According to GFN1-xTB (tight binding), SnGeSi4N8 [Pm] (uniaxial strain ε = -1% along [100]) has a hole mass (harmonic mean over directions) of 2.478 m_e, an energy relative to the unstrained cell of 0.663 meV/atom and a uniaxial stress, positive in tension of -1.801 GPa. According to r²SCAN, K4OBr2 [I4/mmm] (uniaxial strain ε = +2% along [110]) has an energy relative to the unstrained cell of 0.785 meV/atom and a uniaxial stress, positive in tension of 0.442 GPa. At the PET-MAD-S 1.6 (machine-learned potential) level, Au4AgSb [C2/m] (remark: doubtful: it relaxed to a cell whose proportions differ from the given one's by over 8%) shows a shear modulus (Hill average) of 13.11 GPa, a Young's modulus (Hill average) of 37.79 GPa, a Poisson's ratio (Hill average) of 0.441, a longitudinal speed of sound in a polycrystal of 2.896 km/s, a transverse speed of sound in a polycrystal of 0.941 km/s and an elastic Debye temperature of 119.5 K. According to PBEsol, Zn2HgCdS4 [Ama2] has a volume of 22.0 Å³ per atom. According to r²SCAN, tetragonal LaVO4 [I41/amd] (-1% uniaxial strain along [100]) has a mean electron mass of 1.23 electron masses. According to PET-OMat-S (machine-learned potential), Rh2ScYTe2 [P-4m2] has a shear modulus (Hill average) of 52.85 GPa, a Young's modulus (Hill average) of 134.2 GPa, an elastic constant C11 of 171.6 GPa, an elastic constant C12 of 57.30 GPa, an elastic constant C13 of 63.45 GPa and an elastic constant C33 of 161.3 GPa. According to MACE-MPA-0+D3(BJ) (machine-learned potential), Au2CaGeS2Se2 [C2] (+1.2% (100) biaxial strain) has a volume of 24.5 Å³ per atom. According to LDA, Ba3GeS4 [P4/mmm] (at the lattice parameters of Ba3SnS4) has a mean electron mass of 0.27 electron masses. According to SevenNet-0 (machine-learned potential), Ca2ScRuO6 [C2/m] has a volume of 12.3 Å³ per atom. At the r²SCAN level, Cr2N (dichromium nitride) [Pbcn] shows an elastic Debye temperature of 681.1 K. According to OFR2, monoclinic Co2Na2TeO6 has a largest spin moment on one atom of 2.569 μB. Measurements on it find an ordered moment of 1.83 μB (for Co, 1.6 K, neutron powder diffraction). At the TM level, Al5Ga3P7As [R3m] (remark: doubtful: it includes the strain energy of another functional's geometry) shows an energy of formation of -0.45 eV per atom. According to HSE06, Cs2TlAlCl6 [Fm-3m] (+0.75% biaxial strain in the (111) plane) has a theoretical smallest direct gap of 5.247 eV, a hole mass (harmonic mean over directions) of 1.223 m_e, an energy relative to the unstrained cell of 0.197 meV/atom and a mean in-plane stress, positive in tension of 0.176 GPa. At the HSE12s level, Mg2GdCu [I4/mmm] shows a volume of 21.6 Å³ per atom. At the HISS level, CuMn7O8 [P4/mmm] (at the lattice parameters of Mg7CuO8) shows a density of states within about 0.4 eV of the Fermi level of 0.053 states/eV per atom, a spin polarisation near the Fermi level of 48.19 % and a largest spin moment on one atom of 4.362 μB. At the SevenNet-0 (machine-learned potential) level, Mg2Mn2S3Se [C2/m] shows an energy of formation of -0.91 eV per atom. At the PBEsol level, rhombohedral perovskite AlBiO3 (ε_biax = +2% in the (10-10) plane, all other strains zero) (remark: doubtful: two programs disagree under PBEsol) shows an energy relative to the unstrained cell of 7.620 meV/atom. According to r²SCAN, PdBaC2O6 [R-3m] has a density of 4.665 g/cm³, a mean distance to the nearest neighbour of 1.543 Å, a lattice constant a of 5.044 Å, a lattice constant c of 17.63 Å and a mean distance from the Pd site to its 6 nearest neighbours of 2.183 Å. At the PET-MAD-S 1.6 (machine-learned potential) level, HfZrS3 [C2/m] (+0.8% uniaxial strain along [100]) shows a volume of 20.2 Å³ per atom. According to N12, Cd2PbSe3 [P3m1] has a volume of 31.7 Å³ per atom. At the WC level, a two-dimensional structure of MoWS3Se (-1% in-plane uniaxial strain perpendicular to the shortest lattice vector) shows a hole mass (harmonic mean over directions) of 0.489 m_e. At the PET-OMat-S (machine-learned potential) level, Nb10Pb7 [P-31m] shows a volume of 21.7 Å³ per atom. According to optB88-vdW, Al3PtTi2 [Cmmm] (remark: doubtful: it includes the strain energy of another functional's geometry) has an energy of formation of -0.68 eV per atom. According to r²SCAN, Al5W [R32] (ε_biax = +2% in the (10-10) plane, all other strains zero) has a mean distance to the nearest neighbour of 2.753 Å, a shortest distance from W to its first shell of neighbours of 2.756 Å and a longest distance from W to its first shell of neighbours of 2.873 Å.